DFT results

crystal; space group; system; functional; theoretical bandgap energy [eV]; measured
strontium zinc oxide Sr3ZnO4; Pm-3m, #221; -; HSE03; 1.10; -
Sc4Sb2PTe; P4/mmm, #123; -; r²SCAN; 0.00; -
Ca4Hf3O10; I4/mmm; on the lattice of Sr4Hf3O10; PBE0; 5.72; -
CdKCO3F; P-6m2, #187; 6 GPa; HSE06@PBE; 4.15; CdKCO3F (P-6m2) at ambient pressure: optical gap 5.11 eV (powder, diffuse reflectance)
ordered Hf0.5Zr0.5Si2C3; Cm, #8; (001)-plane biaxial strain: +2%; M06-SX; 1.37; -
RbLi2InF6; R-3; -; HSE06; 7.64; -
bismuthinite (Bi2S3); Pnma, #62; (100)-plane biaxial strain: +3%, cell clamped out of plane; HSE06+D3(BJ); 2.09; unstrained Bi2S3 (Pnma): band gap 1.3 eV (298 K)
tetragonal MoBaO4; -; uniaxially strained by +3% along [100], zero transverse strain; HSE06; 5.66; unstrained MoBaO4 (I41/a): band gap 4.43 eV (Urbach fit of absorption edge)
C10O10Tc2; C2/c, #15; -; HSE12s; 3.68; -
ZnSbAs; P3m1; -4.5% biaxial strain in the (0001) plane; LAK; 0.00; -
Ta7Ir; Im-3m; -; r²SCAN; 0.00; -
C8O4S2; Pnnm, #58; with the lattice vectors of C8O4Se2; DD-RSH-CAM; 3.80; -
ordered Al0.5In0.5CrO4; P-3m1, #164; -; DSH; 2.66; -
indium telluride In7Te10; R32, #155; -; r2SCANh; 1.88; -
cesium nickel chloride Cs2NiCl5; P4/mmm, #123; -; PBEsol; 0.48; -
Sr-Ir-Ag compound Sr4IrAg3; R-3m, #166; -; HISS; 0.00; -